Calculated properties

When cubic caesium magnesium bromide (CsMgBr3) (space group Pm-3m, no. 221) is calculated with r²SCAN, the bulk elastic modulus is 29 GPa. We ran r²SCAN on nisbite (nickel diantimonide) and found that its bulk elastic modulus is 96 GPa. We ran r²SCAN on tetragonal Sc4TaN5 (space group I4/m, no. 87) and found that its bulk elastic modulus is 242 GPa. We ran r²SCAN on cubic MgIn3N4 (space group P-43m, no. 215) and found that its bulk elastic modulus is 128 GPa. When orthorhombic TiGeO4 (space group P21212, no. 18) is calculated with r²SCAN+rVV10, the bulk elastic modulus is 251 GPa. When orthorhombic La2SiP2O2 (space group Ibam, no. 72) is calculated with r²SCAN, the bulk elastic modulus is 61 GPa. When monoclinic HgZn2Sb3 (space group P21/c, no. 14) is calculated with r²SCAN, the bulk elastic modulus is 47 GPa. When tetragonal Ta4CoSi (space group I422, no. 97) is calculated with r²SCAN, the bulk elastic modulus is 228 GPa. Experimentally, MgWO4 (P2/c) has a bulk modulus of 144 GPa (single crystal, high-pressure single-crystal diffraction of Macavei and Schulz). We ran r²SCAN on monoclinic magnesium wolframate (MgWO4) (space group C2/m, no. 12) and found that its bulk elastic modulus is 94 GPa. We ran r²SCAN on BeAlBS4 (space group I-4) and found that its bulk elastic modulus is 79 GPa. When CaBeGe (space group I41md) is calculated with r²SCAN, the bulk elastic modulus is 65 GPa. When tetragonal CdGe7P2 (space group I-4m2, no. 119) is calculated with r²SCAN+rVV10, the bulk elastic modulus is 73 GPa. When orthorhombic Rb2MgCl4 (space group Pnma, no. 62) is calculated with r²SCAN, the bulk elastic modulus is 12 GPa. When triclinic BaPbHf2(BO3)4 (space group P-1, no. 2) is calculated with r²SCAN, the bulk elastic modulus is 107 GPa. When Ti4GeB2N2 (space group P-6m2) is calculated with r²SCAN, the bulk elastic modulus is 220 GPa. We ran r²SCAN on monoclinic CaV4O11 (space group C2/m, no. 12) and found that its bulk elastic modulus is 33 GPa. When Ba3CeSe7 (space group Imm2) is calculated with r²SCAN+rVV10, the bulk elastic modulus is 42 GPa. When B2 VTc is calculated with r²SCAN, the bulk elastic modulus is 273 GPa. We ran r²SCAN+U on orthorhombic GaCrF6 (space group Imma, no. 74) and found that its bulk elastic modulus is 66 GPa. We ran r²SCAN on orthorhombic MnFeNi2B4 (space group Pmm2, no. 25) and found that its bulk elastic modulus is 253 GPa. When monoclinic Ba2LaMoO6 (space group C2/m, no. 12) is calculated with r²SCAN+U, the bulk elastic modulus is 128 GPa. When triclinic NH4Zn4RhZr3F24 (space group P1, no. 1) is calculated with r²SCAN+rVV10, the bulk elastic modulus is 26 GPa. We ran r²SCAN on tetragonal Lu2IBr5 (space group P4322, no. 95) and found that its bulk elastic modulus is 7 GPa. We ran r²SCAN on Sr4AgHgSnSb (space group P4/mmm) and found that its bulk elastic modulus is 35 GPa. When PbNb4O6 (space group P4/mmm) is calculated with r²SCAN, the bulk elastic modulus is 204 GPa. When orthorhombic Si6P (space group Pnma, no. 62) is calculated with r²SCAN, the bulk elastic modulus is 96 GPa. We ran r²SCAN+rVV10 on rhombohedral InGeS (space group R-3m, no. 166) and found that its bulk elastic modulus is 37 GPa. We ran r²SCAN on monoclinic TlBaLaSc2Se2S4 (space group Cc, no. 9) and found that its bulk elastic modulus is 48 GPa. When triclinic Cd2ZnBe7Te10 (space group P1, no. 1) is calculated with r²SCAN+rVV10, the bulk elastic modulus is 56 GPa. When orthorhombic Rb2AgAu2 (space group Immm, no. 71) is calculated with r²SCAN+rVV10, the bulk elastic modulus is 37 GPa. When Al4Rh2O9 (space group P-3c1) is calculated with r²SCAN, the bulk elastic modulus is 252 GPa. When trigonal LiBe2NOF6 (space group P3121, no. 152) is calculated with r²SCAN+D3, the bulk elastic modulus is 18 GPa.